First-principles data

Q: What does r²SCAN+D4 give for LaGeSe3 in P21/c?
A: The net magnetization is 0.00 μ_B/atom.

Task: estimate the r2SCAN meta-GGA result for Cu2KPaSe4 in Cm.
Answer: cell volume per atom 27.7 Å^3/atom

Q: What does r2SCAN meta-GGA give for GeSbTi in P4/nmm?
A: The cell volume per atom is 18.8 Å^3/atom.
When GeSbTi (P4/nmm) is measured, the volume is 18.76 Å³/atom (295 K, diffraction).

Task: estimate the r2SCAN meta-GGA result for the (100) facet of CuGeLi2S4 in I-42m.
Answer: surface energy per unit area 0.43 J m-2

Task: estimate the r2SCAN meta-GGA result for Cs2Cu10Na10Pt13 in C2/m.
Answer: bulk modulus B_0 33 GPa

Q: What does HSE06 hybrid DFT give for As2Te3 (arsenic telluride) in Pnma?
A: The calculated VBM–CBM gap is 0.60 eV.
Measurements on As2Te3 (C2/m) find a band gap of 0.43 eV.

Task: estimate the an optimally tuned hybrid (PBE-based) result for GaO6ScTe in P4_2nm.
Answer: tuned SR EXX fraction 26.1 % and spread of the Wannier function used for tuning 0.90 Å²

Task: estimate the r²SCAN with spin-orbit coupling result for HgCd3S4 in P-43m.
Answer: r2SCAN valence-band split-off energy 0.006 eV, valence-band-edge spin splitting calculated with r²SCAN 5 meV, r2SCAN spin splitting at the conduction band minimum 0.000 meV, linear-in-k spin-splitting parameter of the conduction band edge from r²SCAN 0.00 eV Å and Rashba-like share of the spin pattern at the bottom of the conduction band (r2SCAN meta-GGA) 0.00 %

Task: estimate the r²SCAN+rVV10 result for the (100) facet of CsSnCl3 (cesium tin chloride) in Pnma.
Answer: surface energy per unit area 0.14 J m-2

Q: What does r²SCAN+rVV10 give for As2RaSn in I4/mcm?
A: The D_calc is 6.91 g/cm^3, the formation energy ΔE_cp relative to the most competing phases is 4 meV atom⁻¹ and the cohesive energy per atom is 3.53 eV/atom.

Task: estimate the r2SCAN meta-GGA result for Co2Ge4OsTe2 in Pbca.
Answer: cell volume per atom 18.3 Å^3/atom

Task: estimate the r²SCAN+rVV10 result for the (105) surface of Y2NiSb2 in I-42d (no spin).
Answer: surface energy per unit area 1.31 J m-2